formula; symmetry; system; method; result; experiment
triclinic C₄₀H₂₄S₂; P1̄; 3 GPa; rVV10; hole mass (harmonic mean over directions) 0.560 m_e; -
triclinic C₃₀H₃₂N₂O₂; P1̄; 1 GPa; DD-RSH-CAM; calculated band gap 2.11 eV; -
triclinic NiPtIr₁₂; P1̄; -; r2SCAN meta-GGA; "density 21.60 g/cm³; mean distance to the nearest neighbour 2.685 Å; lattice constant a 4.689 Å; lattice constant b 5.433 Å; lattice constant c 8.558 Å; mean distance from the Ir site to its 12 nearest neighbours 2.709 Å"; -
hexagonal VCo₃; P6₃/mmc; (101̄0)-plane biaxial strain: -1%; r²SCAN+rVV10; "density of states within about 0.4 eV of the Fermi level 0.786 states/eV per atom; energy relative to the unstrained cell 3.892 meV/atom; mean in-plane stress, positive in tension -6.139 GPa"; -
tetragonal ordered In₀.₈Ga₀.₂As; I4̄; -; DFT (PBEsol); bulk modulus 58 GPa; -
NiPd2Co; I4/mmm; -; DFT (PBEsol); "density 10.86 g/cm³; mean distance to the nearest neighbour 2.599 Å; lattice constant a 3.741 Å; lattice constant c 7.221 Å; mean distance from the Ni site to its 12 nearest neighbours 2.615 Å"; -
Ag4AlGaB2S8; C2; -; SCAN+rVV10; mean electron mass 0.23 m_e; -
H₄NI phase III; -; -; rev-vdW-DF2; calculated band gap 3.60 eV; -
tetragonal FeTl₃; P4₂/mnm; -; r2SCAN meta-GGA; net moment 0.66 μB/atom; -
NdGa2Sb; P4/mmm; -; DFT (PBEsol); "density 7.788 g/cm³; mean distance to the nearest neighbour 3.118 Å; lattice constant a 4.448 Å; lattice constant c 4.371 Å; mean distance from the Nd site to its 12 nearest neighbours 3.127 Å"; -
Cu3AgTiTe4; I222; -; DFT (PBEsol); volume 24.0 Å³/atom; -
Fe₂AlB₂ MAB phase; -; uniaxial strain ∥ [100]: +3.6%, transverse dimensions constant; r2SCAN meta-GGA; net moment 0.60 μB/atom; unstrained Fe2AlB2 (Cmmm): saturation moment per atom 0.48 μB (2 K, saturation magnetisation)